Computed values

Formula & Symmetry & Case & Method & Remark & Result & measured \\
\hline
HfSiO$_4$ & Cmmm & - & PET-OMat-S (machine-learned potential) & - & volume 10.3 Å³ per atom & HfSiO4 (I41/amd): volume 10.73 Å³/atom (diffraction) \\
In$_5$P$_3$As$_2$ & R3m & - & PET-OMat-S (machine-learned potential) & - & volume 27.7 Å³ per atom & - \\
Mg$_2$ZnO$_3$ & Immm & -2% biaxial strain parallel to (010) & DFT (PBE) & - & longest distance from O to its first shell of neighbours 2.177 Å; strain normal to the (010) plane 1.830 % & - \\
spinel CuV$_2$S$_4$ & - & - & DFT (PBEsol) & - & spin polarisation near the Fermi level 62.34 %; largest spin moment on one atom 1.314 μB & - \\
CsW$_2$O$_6$ & Fd$\bar{3}$m & under biaxial strain of +3% in the (001) plane, other dimensions fixed & DFT (PBE) & - & energy relative to the unstrained cell 23.09 meV/atom; mean in-plane stress, positive in tension 7.999 GPa & - \\
AlB$_5$N$_6$ & P$\bar{6}$2m & - & PET-OMat-S+D3(BJ) (machine-learned potential) & - & volume 9.4 Å³ per atom & - \\
orthorhombic tridymite (SiO$_2$) & C222$_1$ & - & MACE-MPA-0 (machine-learned potential) & - & volume 15.8 Å³ per atom & volume 15.08 Å³/atom (diffraction) \\
cubic RbPbI$_3$ & Pm$\bar{3}$m & - & PET-OMAD-S (machine-learned potential) & without LO-TO splitting & highest zone-center phonon frequency 79 cm⁻¹ & - \\
Sr$_2$TiRuO$_6$ & P4/mmm & +2.4% biaxial strain parallel to (001) & DFT (LDA) & - & density of states within about 0.2 eV of the Fermi level 0.431 states/eV per atom & - \\
VMo$_2$N$_3$ & P6$_3$/mmc & - & SevenNet-0 (machine-learned potential) & - & bulk modulus 355 GPa & - \\
CoNi$_4$Si$_{10}$ & I4/m & +1% biaxial strain parallel to (001) & LAK & - & density of states within about 0.4 eV of the Fermi level 0.183 states/eV per atom & - \\
Al$_5$InTe$_3$Se$_3$ & - & nanosheet, biaxially strained in plane by +4% & DFT (LDA) & doubtful & ionization potential 5.43 eV & - \\
half-Heusler ScPtSb & - & - & DFT (r2SCAN) & without LO-TO splitting & highest zone-center phonon frequency 230 cm⁻¹ & - \\
HfZr$_2$O$_6$ & Immm & pressurized to 4 GPa & DFT (PBEsol) & doubtful & hole mass (harmonic mean over directions) 0.699 m_e & - \\
TiSiC2 & P3m1 & +1.6% biaxial strain in the (11-20) plane & hybrid DFT (HSE06) & - & calculated smallest direct gap 1.713 eV & - \\
Ta2NbN3 & P-62c & - & DFT (PBEsol) & - & elastic constant C33 687.1 GPa; elastic constant C44 196.7 GPa & - \\
layered Li$_2$MnO$_3$ & - & -3% biaxial strain parallel to (001) & DFT (LDA) & - & lattice constant a 4.688 Å; lattice constant b 8.105 Å; lattice constant c 4.949 Å; density 4.351 g/cm³; mean distance to the nearest neighbour 1.899 Å; shortest distance from O to its first shell of neighbours 1.862 Å & Li2MnO3 (monoclinic layered, C2/m): a = 4.926, b = 8.512, c = 5.022 Å (powder XRD, on the paper's own axes); unstrained Li2MnO3 (monoclinic, C2/m): density 3.9 g/cm³ \\
Ga$_6$SbBi$_5$ & Pmm2 & - & DFT (r2SCAN) & - & lattice constant a 4.467 Å; lattice constant b 13.46 Å; lattice constant c 6.288 Å; density 6.964 g/cm³; mean distance to the nearest neighbour 2.721 Å; shortest distance from Bi to its first shell of neighbours 2.742 Å & - \\
In$_6$PAs$_5$ & P3m1 & +1.2% biaxial strain parallel to (0001) & DFT (PBEsol) & - & lowest optical phonon at the zone centre (negative if imaginary) 27.93 cm⁻¹ & - \\
In4GaSb5 & R3m & +1% uniaxial strain along [11-20], other dimensions held & DFT (PBE) & doubtful: the k-mesh, or the interpolation on it, may be too coarse & density of states within about 0.2 eV of the Fermi level 0.032 states/eV per atom & - \\
NbFe$_6$Ge$_6$ & P6/mmm & - & DFT (PBEsol) & - & net magnetic moment 0.86 μB per atom & - \\
Pt$_3$TeSe$_5$ & P3m1 & under biaxial strain of +4.5% in the (0001) plane, other dimensions fixed & PBE+D3(BJ) & - & mean distance to the nearest neighbour 2.607 Å; shortest distance from Pt to its first shell of neighbours 2.592 Å; longest distance from Pt to its first shell of neighbours 2.669 Å & - \\
K2BiNbO6 & Fm-3m & - & DFT (r2SCAN) & - & formation energy -1.97 eV per atom & - \\
SnPbSTe & Pmn21 & -3% biaxial strain in the (010) plane, other dimensions held & rev-vdW-DF2 & - & calculated band gap 0.00 eV & - \\